Calculated properties

Pb2BiNbO6 in P4/mmm, #123 by DFT-PBEsol -> density of electronic states g(E) within roughly 0.2 eV on either side of the Fermi level 0.213 states/eV per atom
BiPd in P63/mmc by DFT-PBE -> density of electronic states g(E) within roughly 0.2 eV on either side of the Fermi level 0.491 states/eV per atom, ⟨v_F⟩ 8.206 10⁵ m/s
BiRuFe2O6 in R3, #146 by DFT-PBEsol (remark: doubtful) -> density of electronic states g(E) within roughly 0.2 eV on either side of the Fermi level 0.537 states/eV per atom, degree of spin polarisation around E_F -81.06 %, maximum site-projected spin moment 3.552 μ_B
Hf2Ag in I4/mmm, at 6 GPa by SCAN -> density of electronic states g(E) within roughly 0.2 eV on either side of the Fermi level 0.360 states/eV per atom, ⟨v_F⟩ 5.220 10⁵ m/s
B2 nickel monoaluminide in Pm-3m, #221 by DFT-PBEsol -> density of electronic states g(E) within roughly 0.2 eV on either side of the Fermi level 0.411 states/eV per atom, ⟨v_F⟩ 7.405 10⁵ m/s, G_VRH 79.06 GPa, VRH Young's modulus 205.8 GPa, C11 224.0 GPa, C12 147.8 GPa; vs experiment: shear modulus 71.5 GPa (B2, 298 K), Young's modulus 190 GPa, C11 204.6 GPa (single crystal), C12 137 GPa
ordered Sn0.5Ge2.5Pb2 in I-4, #82 by DFT-r2SCAN -> density of electronic states g(E) within roughly 0.2 eV on either side of the Fermi level 0.103 states/eV per atom
Mo3Ir in Pm-3n, #223, (001) in-plane biaxial strain of +1.2% by DFT-r2SCAN -> density of electronic states g(E) within roughly 0.2 eV on either side of the Fermi level 1.127 states/eV per atom
ordered Sn1.5Ge0.5C in I-4m2, #119, [110] axis strained uniaxially by -1% by DFT-r2SCAN (remark: doubtful) -> density of electronic states g(E) within roughly 0.2 eV on either side of the Fermi level 0.068 states/eV per atom
InCu2 in P-3m1, #164 by DFT (LDA) -> density of electronic states g(E) within roughly 0.2 eV on either side of the Fermi level 0.315 states/eV per atom
PtNi3GeSi3 in Pm, #6, [100] axis strained uniaxially by +2% by DFT-r2SCAN -> density of electronic states g(E) within roughly 0.2 eV on either side of the Fermi level 0.285 states/eV per atom, E_strain 3.041 meV/atom, longitudinal stress in uniaxial tension (+) or compression (−) 3.731 GPa
dhcp La in P63/mmc by DFT-PBEsol -> density of electronic states g(E) within roughly 0.2 eV on either side of the Fermi level 1.590 states/eV per atom
TaWS4, sheet, -3% biaxial strain in its plane by DFT-PBEsol -> density of electronic states g(E) within roughly 0.2 eV on either side of the Fermi level 0.499 states/eV per atom
rocksalt tin antimonide in Fm-3m, #225, [111] axis strained uniaxially by -2% by optB86b-vdW (remark: doubtful: the k-mesh, or the interpolation on it, may be too coarse) -> density of electronic states g(E) within roughly 0.2 eV on either side of the Fermi level 0.495 states/eV per atom, ⟨v_F⟩ 12.70 10⁵ m/s
Mo in Im-3m by RPBE -> density of electronic states g(E) within roughly 0.2 eV on either side of the Fermi level 0.629 states/eV per atom, ⟨v_F⟩ 7.694 10⁵ m/s, orientationally averaged unscreened plasma frequency 8.420 eV, direction-averaged ρλ 6.168 10⁻¹⁶ Ω m²; vs experiment: plasma energy 5.78 eV (from infrared Drude fit, optical); Mo (Im-3m): product of resistivity and mean free path 7.7 10⁻¹⁶ Ω m² (film, 295 K, by Fuchs' model, Fuchs-Sondheimer fit of resistivity against thickness)
W2MoCo in Fm-3m, +1.6% uniaxial strain along [111] by DFT-PBEsol -> density of electronic states g(E) within roughly 0.2 eV on either side of the Fermi level 1.005 states/eV per atom, degree of spin polarisation around E_F -18.78 %, maximum site-projected spin moment 1.135 μ_B, E_strain 3.734 meV/atom, longitudinal stress in uniaxial tension (+) or compression (−) 5.151 GPa
AuB3As3 in Pm, #6, fixed AuB3P3 cell by SCAN -> density of electronic states g(E) within roughly 0.2 eV on either side of the Fermi level 0.144 states/eV per atom
Li2AuSn in F-43m, +2.4% biaxial strain in the (111) plane by DFT-PBEsol -> density of electronic states g(E) within roughly 0.2 eV on either side of the Fermi level 0.259 states/eV per atom, ⟨v_F⟩ 10.23 10⁵ m/s, E_strain 8.446 meV/atom, mean biaxial stress (tension positive) 3.448 GPa
ZrReSe4 in P-6m2, #187, [11-20] axis strained uniaxially by +0.8% by rev-vdW-DF2 -> density of electronic states g(E) within roughly 0.2 eV on either side of the Fermi level 0.614 states/eV per atom
VSnS4, 2D sheet, in-plane ε_xx = ε_yy = +1.5% by DFT (LDA) -> density of electronic states g(E) within roughly 0.2 eV on either side of the Fermi level 0.522 states/eV per atom, degree of spin polarisation around E_F 11.38 %, maximum site-projected spin moment 0.337 μ_B, E_strain 3.559 meV/atom, avg. in-plane σ_2D (tension > 0) 1.219 N/m
PtNiCu3 in R3m, #160 by DFT-PBEsol -> density of electronic states g(E) within roughly 0.2 eV on either side of the Fermi level 0.760 states/eV per atom, degree of spin polarisation around E_F -43.31 %, maximum site-projected spin moment 0.433 μ_B
PtNiCo2 in P4mm, #99 by DFT-PBE -> density of electronic states g(E) within roughly 0.2 eV on either side of the Fermi level 1.155 states/eV per atom, ⟨v_F⟩ 2.187 10⁵ m/s, degree of spin polarisation around E_F -77.27 %, maximum site-projected spin moment 1.974 μ_B
ordered Ta0.25Nb0.75W in Cmmm, #65, [001]–[010] shear strain: +2.25% by rSCAN -> density of electronic states g(E) within roughly 0.2 eV on either side of the Fermi level 0.676 states/eV per atom
PbSnNb2O6 in P4/mmm, #123 by DFT-PBEsol -> density of electronic states g(E) within roughly 0.2 eV on either side of the Fermi level 0.409 states/eV per atom
1T-palladium diselenide in P-3m1, #164, under 3 GPa by revPBE -> density of electronic states g(E) within roughly 0.2 eV on either side of the Fermi level 0.407 states/eV per atom, ⟨v_F⟩ 5.738 10⁵ m/s
RuIr in P-6m2, #187 by SCAN -> density of electronic states g(E) within roughly 0.2 eV on either side of the Fermi level 0.790 states/eV per atom, ⟨v_F⟩ 6.012 10⁵ m/s
nickel (Ni) by DFT-PBEsol -> density of electronic states g(E) within roughly 0.2 eV on either side of the Fermi level 1.655 states/eV per atom, ⟨v_F⟩ 2.867 10⁵ m/s, degree of spin polarisation around E_F -79.80 %, G_VRH 109.9 GPa, VRH Young's modulus 284.6 GPa, C11 322.6 GPa; vs experiment: shear modulus 75 GPa (fcc), Young's modulus 207 GPa, C11 250.8 GPa (single crystal, 298 K)
CaYPS in P4/mmm, #123 by DFT (LDA) -> density of electronic states g(E) within roughly 0.2 eV on either side of the Fermi level 0.039 states/eV per atom
Ta2ZrMoC2 in P3m1, #156, fixed Ta2VMoC2 cell by SCAN -> density of electronic states g(E) within roughly 0.2 eV on either side of the Fermi level 0.435 states/eV per atom
BiTaO2Se2 in Cmmm, #65 by DFT-r2SCAN -> density of electronic states g(E) within roughly 0.2 eV on either side of the Fermi level 0.312 states/eV per atom
Li2CdSn in Fm-3m, #225 by DFT-PBEsol -> density of electronic states g(E) within roughly 0.2 eV on either side of the Fermi level 0.327 states/eV per atom
CrCoB2 in Amm2 by DFT-PBE -> density of electronic states g(E) within roughly 0.2 eV on either side of the Fermi level 0.817 states/eV per atom, ⟨v_F⟩ 2.102 10⁵ m/s
beta-zirconium, under 1 GPa by DFT-PBEsol -> density of electronic states g(E) within roughly 0.2 eV on either side of the Fermi level 1.800 states/eV per atom, ⟨v_F⟩ 4.034 10⁵ m/s